DFT results

Formula, Symmetry, System, Functional, Remark, Result, expt.
SbPbF7, P-1, "Sn substituting for Pb, 1 in 4", r2SCAN+rVV10, -, a 4.702 Å; cell length b 7.348 Å; c-axis lattice parameter 7.540 Å; average distance from the impurity site to its closest neighbour 2.097 Å; relative change in mean atomic volume 0.177 %, -
tetragonal YRh2Sn(100) slab, #139, 11.1 Å film, HSE06, doubtful: it includes the strain energy of another functional's geometry, surface formation energy 1.3 J/m^2, -
Pt3GeBi5, -, "slab model of the (10-10) surface, about 11 Å thick (on the ordered crystal's own axes), with As for the outermost Bi", TASK, -, vacuum work function 4.7 eV, -
trigonal La6RhSb2, #157, "lead substituting for antimony (Pb_Sb), 1 in 6", HSE06, doubtful: it includes the strain energy of another functional's geometry, substitutional energy 1.3 eV, -
trigonal TaNbCN, #156, "neutral tantalum vacancy (V_Ta) (next to 3 C and 3 N), 48-atom cell, from the pure elements", MACE-MPA-0 (machine-learned potential), -, formation enthalpy 2.8 eV, -
γ-TiAl, -, "yttrium substituting for titanium (Y_Ti), 1 in 16", SevenNet-l3i5 (machine-learned potential), -, substitutional energy 0.6 eV, -
monoclinic MgZr2, #12, -, HSE06, -, calculated energy gap 0.0 eV, -
MgO, Fm-3m, "Sn substituting for Mg, 1 in 16", SevenNet-0+D3(BJ) (machine-learned potential), -, substitutional energy 6.3 eV, -
Ti6Cu4InPb5, Amm2, -, r2SCAN, doubtful: the cell and its end members may not have kept one structure, energy relative to the composition-weighted average of Ti3Cu2In3 and Ti3Cu2Pb3 in their P-62m forms 3.958 meV atom⁻¹, -
Ca3Ga2O6, I4/mmm, "N substituting for O (2-fold site), 8.33% N", r2SCAN+D3(BJ)-ATM, -, cell spin magnetic moment 1 Bohr magnetons; largest on-site spin moment 0.643 Bohr magnetons, -
orthorhombic Mg4La2PtAg(110) slab, #38, 5.8 Å film, vdW-DF2, -, density of states N(E) averaged over approximately EF ± 0.2 eV 0.866 states/eV per atom, -
tetragonal Fe5Al4Si(101) slab, #123, 5.5 Å film, LDA+SOC, -, vacuum work function 4.2 eV, -
rhombohedral ordered Ir3Te7.75Se0.25, #146, -, r2SCAN, -, a 18.44 Å; c-axis lattice parameter 11.12 Å, -
rhombohedral Pd2CuSn4, #166, -, PET-OMAD-S (machine-learned potential), without LO-TO splitting, highest-frequency Γ mode without LO–TO splitting 223 cm-1, -
monoclinic Y4CTe2(001) slab, #12, 7.3 Å film, r2SCAN+SOC, -, vacuum work function 2.7 eV, -
YInSe3, R3c, "(11-20) surface, 10.6 Å film", r2SCAN, doubtful: it includes the strain energy of another functional's geometry, surface formation energy 0.5 J/m^2, -
hexagonal CaHfCu4Al2, #187, "molybdenum substituting for hafnium (Mo_Hf), 1 in 4", AM05, doubtful: it includes the strain energy of another functional's geometry, substitutional energy 1.7 eV, -
trigonal ZrSiC2, #156, -, DD-r2SCANH, -, calculated largest energy gap near the Fermi level 1.498 eV; calculated E_gap (HOMO-LUMO) 1.498 eV, -
orthorhombic Rb2TiF5(010) slab, #71, 6.3 Å film, r2SCAN+D3(BJ)-ATM, -, largest on-site spin moment 0.761 Bohr magnetons, -
alpha-Gd2S3, -, -, PET-OMat-S (machine-learned potential), -, average volume per atom 22 Å³ per atom, "volume = 22.06 Å³/atom (293 K, diffraction)"
hexagonal Rh6In3B2Sn2, #189, "neutral tin on the indium site (Sn_In), 26-atom cell, from the pure elements", r2SCAN, -, formation enthalpy -0.2 eV, -
orthorhombic Sr3Sn2O7, #63, -, HSE06, -, calculated largest energy gap near the Fermi level 4.111 eV; calculated E_gap (HOMO-LUMO) 4.111 eV, -
α-Ta(311) slab, -, 6.4 Å film, ADP (force field), -, surface formation energy 3.2 J/m^2, "Ta (Im-3m): mean surface energy = 2.5 J/m² (solid-vapor, at the melting point)"
rhombohedral Cd6S5Se, #146, "indium substituting for cadmium (In_Cd) (site 1 of 4), 1 in 12", HSE06, -, calculated largest energy gap near the Fermi level 1.599 eV; calculated E_gap (HOMO-LUMO) 0.000 eV, -